Calculated properties

| Formula | Symmetry | Case | Method | Remark | Result | lab value |
|---|---|---|---|---|---|---|
| Mg₆Zn₂Te₇Se | Imm2, no. 44 | -2.25% biaxial strain in the (001) plane, other dimensions held | DFT (LDA) | - | computed smallest direct gap 0.458 eV | - |
| Bi₂WO₆ (BWO) | Cmce, no. 64 | +1% uniaxial strain along [001] | DFT-PBEsol | - | lattice constant a 5.348 Å; lattice constant b 16.59 Å; lattice constant c 5.450 Å; density 9.586 g/cm³; mean distance to the nearest neighbour 2.054 Å; shortest distance from O to its first shell of neighbours 1.890 Å | unstrained Bi2WO6 (Pca21): density = 9.5 g/cm³ |
| Zr₂P₂ClBr | - | isolated sheet, +2% biaxial strain in its plane | DFT-PBEsol | - | mean electron mass 0.78 m_e | - |
| Sn₃CO₈ | P3m1, no. 156 | - | HSE06@PBE | - | computed band gap 1.75 eV | - |
| Cd4HgTe5 | R3m | -0.8% biaxial strain in the (0001) plane | DFT-PBEsol | - | volume 34.0 Å³/atom | - |
| LaCrO₂S | P4/mmm, no. 123 | on the lattice of LaTiO2S | RPBE | - | net moment 0.59 μB/atom | - |
| AgAl3 | Cmmm | - | DFT-PBEsol | - | density of states within about 0.2 eV of the Fermi level 0.355 states/eV per atom | - |
| Rb₂FBr | P4/mbm, no. 127 | +1% uniaxial strain along [100] | HSE06@PBE | - | computed band gap 4.64 eV | - |
| Hg₂PCl | P3m1, no. 156 | - | DFT-PBE | doubtful | mean Fermi velocity 3.775 10⁵ m/s | - |
| ZrTiSe₄ | I4̄m2, no. 119 | +1.5% biaxial strain in the (001) plane | DFT (LDA) | - | volume 23.2 Å³/atom | unstrained ZrTiSe4 (P2/m): volume = 23.13 Å³/atom (diffraction) |
| HfGeO₄ (hafnium germanate) | P4̄m2, no. 115 | - | DFT-PBE | without LO-TO splitting | top optical phonon 704 cm-1 | - |
| Pb₂BiTaO₆ | Amm2, no. 38 | -1.5% biaxial strain in the (001) plane | HSE06@PBE | - | computed band gap 2.25 eV | - |
| Na₃SbAs₂Cl₂ | Fmm2, no. 42 | at 3 GPa | DFT-PBEsol | - | density of states within about 0.2 eV of the Fermi level 0.356 states/eV per atom | - |
| InGaAl₂Se₆ | Pm, no. 6 | +4.5% shear strain between [001] and [010] | DFT-PBEsol | - | mean distance to the nearest neighbour 2.398 Å; shortest distance from Se to its first shell of neighbours 2.327 Å; longest distance from Se to its first shell of neighbours 2.628 Å | - |
| CsTlBr3 | Pm-3m | +1.5% uniaxial strain along [110] | PET-OMAD-S (machine-learned potential) | - | energy relative to the unstrained cell 0.502 meV/atom; uniaxial stress, positive in tension 0.278 GPa | - |
| α-tin | Fd3̄m, no. 227 | at 1.5 GPa | r2SCAN+rVV10 | - | density of states within about 0.2 eV of the Fermi level 0.021 states/eV per atom | - |